First-principles data

[rev-vdW-DF2] rhombohedral ordered Sr0.5Ca0.5Br2 (R-3m): harmonic average of the effective mass of holes over crystal directions = 0.793 m₀
[PBEsol] CsCl-type HfCo (remark: not the ground state): volume = 15.3 A^3/atom; vs experimental value: volume = 15.84 Å³/atom (diffraction)